Computed values

[DFT (r2SCAN)] Ni1 Y1 Zn11 (C2/m, monoclinic): shear modulus = 52 GPa, Young's modulus = 133 GPa
[DFT (r2SCAN)] As1 La1 P4 (P2_1/m, monoclinic): magnetic moment = 0.0 μB per atom
[the study of doping limits (r2SCAN, against HSE06's band edges)] beryllium diphosphide (BeP2) (C2/c, monoclinic): n-type doping limit below the conduction-band bottom = -0.92 eV, p-type doping limit above the valence-band top = -0.67 eV, lower doping limit = -0.92 eV
[DFT (r2SCAN)] Co1 Pd5 Ti2 (Pmmm, orthorhombic), neutral titanium vacancy: change of the net moment by a vacancy = 3.59 μB
[r2SCAN+U] FeNbO4 (C2/m): shear modulus = 61 GPa, Young's modulus = 165 GPa
[r2SCAN+rVV10] Ba2 Cu1 O3 (Immm, orthorhombic): formation energy = -2.3 eV per atom
[DFT (r2SCAN)] PaV2Ge2C (P4/mmm) (remark: the magnetic order is undecided): largest atomic moment = 0.33 μB, magnetisation = 0.04 T, size of the spin polarisation at Fermi level = 24 %, lead of parallel spins over the best other order = 2 meV per magnetic atom
[DFT (r2SCAN)] RhAl (P213), (210) surface: surface energy = 2.1 J/m²
[hybrid DFT (HSE06)] Ba1 F1 N1 O1 Sr2 (Pnma, orthorhombic): volume = 19 Å³ per atom
[r2SCAN+rVV10] Ca4 In1 Li2 O8 Tl1 (P2, monoclinic): density = 5.18 g/cm³, energy above competing phases = 19 meV/atom, cohesive energy = 4.94 eV/atom
[DFT (r2SCAN)] Pd2 Pt1 Rh4 (R3m, rhombohedral): bulk modulus = 249 GPa
[DFT (r2SCAN)] Cu1 Li2 Mg2 Rb3 S5 Te1 Zn1 (Imm2, orthorhombic): electronic permittivity by r2SCAN = 4.25
[DFT (r2SCAN)] N10 Pb2 S3 Sc14 (P-6m2, hexagonal): density = 4.98 g/cm³, energy above competing phases = 137 meV/atom, cohesive energy = 5.94 eV/atom, states at Fermi level = 0.09 per eV per atom
[r2SCAN+rVV10] B1 Fr1 O2 (Pnma, orthorhombic): magnetic moment = 0.0 μB per atom
[an estimate of Ce³⁺'s light (PBEsol ΔSCF and a learned potential's force constants)] lithium strontium orthosilicate (Li2SrSiO4) (P3_121, trigonal): estimated Stokes shift of Ce³⁺ = 0.23 eV, estimated width of each of Ce³⁺'s two emission bands at 300 K = 206 meV
[r2SCAN+U] trititanium pentoxide (Ti3O5) (C2/m, monoclinic): bulk modulus = 138 GPa
[r2SCAN+rVV10] Ag1 Mg1 P1 S4 (I-4, tetragonal): formation energy = -0.7 eV per atom
[r2SCAN+rVV10] Br2 Cd3 I6 Sn2 Te1 (P-3m1, trigonal): magnetic moment = 0.0 μB per atom
[DFT (r2SCAN)] K1 O3 Rb1 Sn2(0001) surface (R-3m, rhombohedral) (remark: may be polar): surface energy = 0.5 J/m²
[r2SCAN+rVV10] Tl3SbS3 (R3m), (31-42) surface: surface energy = 0.3 J/m²
[DFT (r2SCAN)] Fe3CuAl4 (P4/mmm): volume = 12 Å³ per atom
[DFT (r2SCAN)] Ca1 Li2 O4 Ti1 (P3_121, trigonal): density = 2.92 g/cm³, energy above competing phases = 46 meV/atom, cohesive energy = 5.57 eV/atom
[DFT (r2SCAN)] Bi8 In3 Ir1 O28 Sb1 Ta3(101) surface (P1, triclinic) (remark: may be polar): surface energy = 0.9 J/m²
[DFT (r2SCAN)] Ga1 Gd3 O6 (Cmc2_1, orthorhombic) (remark: the magnetic order is undecided): magnetic moment = 0.0 μB per atom